Computed values

Task: estimate the r2SCAN meta-GGA result for NaHf$_{2}$Ta$_{5}$Bi [P4/nmm, tetragonal].
Answer: calculated band gap 0.00 eV

Q: What does r2SCAN meta-GGA give for KCa$_{2}$W$_{2}$ReO$_{12}$ [C2/c, monoclinic]?
A: The ΔH$_{f}$ is -2.58 eV per atom.

Task: estimate the r2SCAN meta-GGA result for W8CdZn [C2/m].
Answer: ΔH$_{f}$ 0.06 eV per atom

Q: What does HSE06 hybrid DFT give for Cu$_{2}$Sc$_{2}$O$_{5}$ [Pna2$_{1}$, orthorhombic] (remark: the magnetic order is undecided)?
A: The net magnetic moment μ is 0.00 μB per atom.

Task: estimate the r²SCAN+rVV10 result for a Cs$_{5}$RbPtTe$_{2}$(100) slab [Amm2, orthorhombic] (remark: may be polar).
Answer: γ$_{surf}$ 0.35 J/m^2

Task: estimate the r2SCAN meta-GGA result for MnSiTe3 [P-31c].
Answer: density 5.39 g/cm^3, E$_{compound}$ − E$_{competing}$ phases 114 meV per atom, crystal binding energy relative to isolated atoms 3.13 eV per atom and total density of states (TDOS) at E$_{F}$ 0.49 per eV per atom

Q: What does r2SCAN meta-GGA give for interstitial oxygen in B82-Zr$_{2}$Al [P6$_{3}$/mmc, hexagonal]?
A: The binding energy (BE) of one additional O atom is 4.48 eV, the volume occupied by a single inserted O atom is 6.7 Å³ and the change in total magnetic moment of the cell on adding one O atom is 0.00 μ_B.

Task: estimate the HSE06 hybrid DFT result for Cu2ZnSiS4 [P21/c] (no spin).
Answer: calculated band gap 3.00 eV
Measurements on Cu2ZnSiS4 (α, orthorhombic) find a band gap of 3.04 eV.

Task: estimate the r2SCAN meta-GGA result for A15 Nb3Pt [Pm-3n].
Answer: net magnetic moment μ 0.00 μB per atom

Task: estimate the r2SCAN meta-GGA result for okayamalite (Ca$_{2}$SiB$_{2}$O$_{7}$).
Answer: V/N 10.1 A^3/atom
As measured, Ca2SiB2O7 (P-421m) has a volume of 10.19 Å³/atom (diffraction).

Q: What does the study of doping limits (r²SCAN, against HSE06's band edges) give for BeGeAs$_{2}$ [I$\bar{4}$2d, tetragonal]?
A: The VBM-referenced Fermi energy at the hole-doping limit is -0.46 eV and the n-type doping limit (E$_{CBM}$ − E$_{F}$) is 0.14 eV.

Task: estimate the r²SCAN (on a learned potential's structures, which DFT didn't relax again where its forces were small, with any size correction from that potential's own relaxations) result for Ca$_{2}$CoFeO$_{5}$ [Ima2, orthorhombic] (ion: Cu, by: interstitial, directions: 1).
Answer: E$_{m}$ (Cu_i, lowest-barrier path) 0.37 eV

Task: estimate the QSGW with the vertex result for SrBiSbO$_{6}$ [P312, trigonal].
Answer: E$_{g}$ (QSGW with vertex corrections) 4.50 eV and vertex-corrected QSGW direct band gap 4.63 eV

Task: estimate the r2SCAN meta-GGA result for a K$_{2}$Na$_{13}$(301) slab [P4$_{2}$/mnm, tetragonal].
Answer: electron work function 2.54 eV

Task: estimate the r2SCAN meta-GGA result for CsLaTi$_{2}$O$_{6}$ [P4/mmm, tetragonal].
Answer: density 4.74 g/cm^3, E$_{compound}$ − E$_{competing}$ phases 59 meV per atom and crystal binding energy relative to isolated atoms 6.35 eV per atom

Task: estimate the r²SCAN+rVV10 result for LiYMo6S8 [P-1].
Answer: K$_{0}$ 99 GPa

Task: estimate the r2SCAN meta-GGA result for Sc$_{4}$AsSe$_{4}$ [I4/m, tetragonal].
Answer: V/N 22.5 A^3/atom

Q: What does r2SCAN meta-GGA give for VRu$_{3}$Ir$_{2}$ [P$\bar{6}$2m, hexagonal]?
A: The modulus of elasticity in shear is 196 GPa and the modulus of elasticity is 492 GPa.

Q: What does r²SCAN+rVV10 give for Ba$_{2}$La$_{5}$MgGa$_{12}$ [R$\bar{3}$m, rhombohedral]?
A: The net magnetic moment μ is 0.00 μB per atom.

Q: What does r2SCAN meta-GGA give for a Cu$_{8}$As$_{15}$TeO$_{48}$(001) slab [C2, monoclinic] (slab: large)?
A: The r2SCAN-calculated oxygen adsorption energy ΔE_O is 3.61 eV.

Task: estimate the r2SCAN meta-GGA result for Bi$_{4}$V$_{2}$O$_{11}$ [P2$_{1}$/c, monoclinic].
Answer: V/N 14.4 A^3/atom

Task: estimate the r²SCAN+rVV10 result for Zr$_{5}$Ag$_{2}$Sb [I4/mcm, tetragonal].
Answer: V/N 21.6 A^3/atom

Q: What does r2SCAN meta-GGA give for a BaTe$_{3}$O$_{9}$(101) slab [P2$_{1}$/m, monoclinic]?
A: The IE (semilocal DFT) is 5.05 eV and the electron affinity (semilocal DFT) is 2.52 eV.

Task: estimate the r²SCAN+rVV10 result for RbTaW$_{2}$Se$_{6}$ [P$\bar{6}$2m, hexagonal].
Answer: net magnetic moment μ 0.00 μB per atom

Q: What does r²SCAN+rVV10 give for a (010)-oriented monoclinic Cu2MgSiTe3S surface [Cm]?
A: The γ$_{surf}$ is 0.63 J/m^2.

Q: What does r2SCAN meta-GGA give for LaYPd$_{2}$As$_{2}$O$_{2}$ [P4mm, tetragonal]?
A: The ΔH$_{f}$ is -2.03 eV per atom.

Task: estimate the r2SCAN meta-GGA result for Ba$_{2}$OsO$_{6}$ [C2/m, monoclinic].
Answer: density 6.63 g/cm^3, E$_{compound}$ − E$_{competing}$ phases 41 meV per atom and crystal binding energy relative to isolated atoms 5.33 eV per atom

Q: What does HSE06 hybrid DFT give for orthorhombic Mg10Zn5RuF32 [Pmmm]?
A: The calculated band gap with SOC is 3.13 eV.

Q: What does r²SCAN+rVV10 give for diamond-cubic germanium [Fd$\bar{3}$m, cubic]?
A: The modulus of elasticity in shear is 56 GPa and the modulus of elasticity is 133 GPa.
As measured, it has a shear modulus of 55 GPa (polycrystal, 298 K) and a Young's modulus of 132 GPa.

Q: What does r2SCAN meta-GGA give for the (001) surface of Zr2Zn3 [I4/mmm]?
A: The electron work function is 3.88 eV.

Q: What does HSE06 hybrid DFT give for silicon carbide (SiC) [Aem2, orthorhombic]?
A: The net magnetic moment μ is 0.00 μB per atom.

Q: What does r²SCAN+rVV10 give for CsIn$_{2}$Te$_{4}$ [P$\bar{1}$, triclinic]?
A: The density is 4.57 g/cm^3 and the crystal binding energy relative to isolated atoms is 2.84 eV per atom.